First-principles data

| Formula | Space group | Functional | Volume [Å³ per atom] | measured |
|---|---|---|---|---|
| Pa<sub>2</sub>PbC | P-3m1, No. 164 | r2SCAN | 21.8 | - |
| barium platinate | P6<sub>3</sub>cm, No. 185 | r2SCAN | 15.5 | - |
| VSi2 | F222 | r2SCAN | 12.5 | VSi2 (P6422): volume = 12.82 Å³/atom (diffraction) |
| Sc5GeTe5 | C2/m | r²SCAN+rVV10 | 26.2 | - |
| Hf<sub>3</sub>TiNi<sub>4</sub>Ge<sub>4</sub> | Pm, No. 6 | r2SCAN | 14.8 | - |
| Y<sub>3</sub>Be<sub>3</sub>Al<sub>2</sub>Si | P-62m, No. 189 | r2SCAN | 18.8 | - |
| KV<sub>3</sub>Si<sub>2</sub>O<sub>9</sub> | P6<sub>3</sub>/mmc, No. 194 | r²SCAN+U | 12.7 | - |
| Os3IrSi4 | R3 | r2SCAN | 13.6 | - |
| InGaSe<sub>3</sub>S<sub>2</sub> | Cc, No. 9 | r²SCAN+rVV10 | 25.1 | - |
| TiW<sub>2</sub>Re | F-43m, No. 216 | r2SCAN | 15.4 | - |
| TlAs<sub>2</sub>O<sub>6</sub> | P-31m, No. 162 | r²SCAN+rVV10 | 12.1 | - |
| Mg2Ni9Ga6Al2 | R-3m | r2SCAN | 13.3 | - |